| Compound | Space group | Functional | Average volume per atom [Å³/atom] | lab value |
|---|---|---|---|---|
| tetragonal Zn4CuIr3 | I4/mmm | PBEsol | 13 | - |
| orthorhombic Al3Ni3Fe2 | Amm2 | PBEsol | 11 | - |
| SrCaRuH6 | F-43m | rMS-RPBEl | 12 | - |
| monoclinic PdNiSr2Se4 | C2/m | SevenNet-0 (machine-learned potential) | 26 | - |
| monoclinic gallium monotelluride | - | MACE-MPA-0+D3(BJ) (machine-learned potential) | 29 | volume = 29.94 Å³/atom (diffraction) |
| monoclinic MoV6 | C2/m | PET-MAD-S 1.6 (machine-learned potential) | 14 | - |
| rhombohedral silver aluminum diselenide | R-3m | r2SCAN | 23 | AgAlSe2 (I-42d): volume = 23.83 Å³/atom (diffraction) |
| AgAlTe2 | I-42d | PET-OMat-S (machine-learned potential) | 31 | volume = 29.31 Å³/atom (diffraction) |
| tetragonal In2AsSb | I-42d | HSE06 | 32 | - |
| TiRh6Al5 | Cmmm | r2SCAN | 13 | - |
| rhombohedral zirconium(IV) selenide | R-3m | PET-MAD-S 1.6+D3(BJ) (machine-learned potential) | 26 | - |
| TlSe-type GaInSe2 | - | PBEsol | 25 | - |
| trigonal Zn3Ti9CN2 | P-3m1 | r²SCAN+D3(BJ) | 14 | - |
| orthorhombic GaZn2LaGe | Imm2 | r²SCAN+SOC | 20 | - |
| ZrPtNiPd3 | R3m | LDA | 15 | - |
| orthorhombic Au2CuRuLa4 | Pmm2 | HSE06 | 26 | - |
| monoclinic ZrHfSi4C6 | Cm | HSE06 | 12 | - |
| monoclinic Sn7Ni4Sr4Si | Cm | SevenNet-0 (machine-learned potential) | 24 | - |
| trigonal Al3NiCoRh | P3m1 | PBEsol | 12 | - |
| cubic Ge5Sb3 | Pm-3m | AM05 | 23 | - |
| monoclinic Pt5Ge | C2/m | PET-MAD-S 1.6 (machine-learned potential) | 15 | - |
| monoclinic Bi4Se3SCl4 | Pm | rev-vdW-DF2 | 28 | - |
| tetragonal Al2CoIr2HfTi2 | P-4m2 | r2SCAN | 15 | - |
| ZnIn2S4 | R3m | rVV10 | 24 | volume = 22.90 Å³/atom (diffraction) |
| triclinic AuPb2I7 | P-1 | r2SCAN | 41 | - |
| tetragonal MnTiSb | P4/nmm | PET-OMat-S (machine-learned potential) | 17 | - |
| trigonal Ti2TaBa3O9 | P-3m1 | PBEsol | 13 | - |
| monoclinic TlThTe2Br | P21/m | r²SCAN+SOC | 40 | - |
| cubic Zn3BeSe4 | P-43m | PET-MAD-S 1.6 (machine-learned potential) | 21 | - |
| Ta2Ru | Fmmm | r²SCAN+D3(BJ)-ATM+SOC | 16 | - |
| rhombohedral ZnNiLa2O6 | R-3 | r2SCAN | 12 | - |
| cubic IrMnTiGe | F-43m | PET-OMat-S (machine-learned potential) | 14 | - |